DFT results

compound & symmetry & case & method & remark & maximum zone-center phonon frequency (no LO-TO splitting) [cm-1] & measured \\
\hline
ordered Sn₀.₃₇₅Si₀.₆₂₅ & R3m, No. 160 & - & MACE-MPA-0 (machine-learned potential) & without LO-TO splitting & 401 & - \\
AlCo₂Ge₂ & P3̄m1, No. 164 & - & vdW-DF2 & without LO-TO splitting & 289 & - \\
Ga2SSe2 & Imm2 & - & PET-OMAD-S (machine-learned potential) & without LO-TO splitting & 374 & - \\
FeInRh₂ & P4/mmm, No. 123 & - & SevenNet-l3i5 (machine-learned potential) & doubtful: it relaxed to a cell whose proportions differ from the given one's by over 8%; without LO-TO splitting & 186 & - \\
ilmenite-type LN & R3̄, No. 148 & - & r2SCAN+D3(BJ) & without LO-TO splitting & 793 & highest zone-centre phonon = 738 cm⁻¹ (powder, Raman scattering) \\
GePV & P4/nmm, No. 129 & fixed TaGeP cell & HSE06 & without LO-TO splitting & 354 & - \\
CoFe₂NiPd₂ & P4mm, No. 99 & - & r2SCAN & without LO-TO splitting & 259 & - \\
As₃CuSn₂ & Cc, No. 9 & - & r2SCAN & without LO-TO splitting & 234 & - \\
ordered Ga₀.₂₅Al₀.₇₅N & C2/m, No. 12 & - & PBEsol & without LO-TO splitting & 717 & - \\
hexagonal tungsten disilicide & P6₂22, No. 180 & - & N12 & without LO-TO splitting & 421 & WSi2 (I4/mmm): highest zone-centre phonon = 450 cm⁻¹ (film, Raman scattering) \\
Sn2SiGe3 & P3m1 & - & optB88-vdW & without LO-TO splitting & 323 & - \\
GaNiO₃ & P6₃/mmc, No. 194 & - & CHGNet 0.3.0 (machine-learned potential) & without LO-TO splitting & 530 & - \\